Simulation summary

Within r2SCAN+rVV10, Sn2S3 (tin sesquisulfide) (R-3m) (remark: without LO-TO splitting) is found to have a highest zone-center phonon frequency of 297 cm⁻¹. MoRu (Pmmn) was studied in r²SCAN, where its formation energy equals 0.13 eV per atom. AlCuMg (Imma) (external pressure of 20 GPa) was studied in HSE06, where its computed band gap equals 0.00 eV. Within PET-MAD-S 1.6+D3(BJ) (machine-learned potential), La2WN4 (Fddd) is found to have a bulk modulus of 126 GPa. Within PBEsol, Ba3BiBrCaTe2 (Immm) is found to have a volume of 39.1 Å³ per atom. Ba3MgTe4 (Pm-3m) was studied in r²SCAN, where its density equals 4.830 g/cm³, its mean distance to the nearest neighbour equals 3.439 Å, its lattice constant a equals 6.879 Å, its mean distance from Ba to its 6 nearest neighbours equals 3.439 Å and its mean distance from Mg to its 6 nearest neighbours equals 3.439 Å. PdPtTe2 (C2/m) was studied in LDA (remark: doubtful: it includes the strain energy of another functional's geometry), where its energy of mixing from PdTe and PtTe in the P63/mmc structure equals -10.68 meV/atom. Ruddlesden–Popper K2O7SrTa2 (external pressure of 9 GPa) was studied in PET-OMAD-S (machine-learned potential), where its volume equals 13.3 Å³ per atom. As measured, K2O7SrTa2 (I4/mmm) at ambient pressure has a volume of 14.42 Å³/atom (diffraction).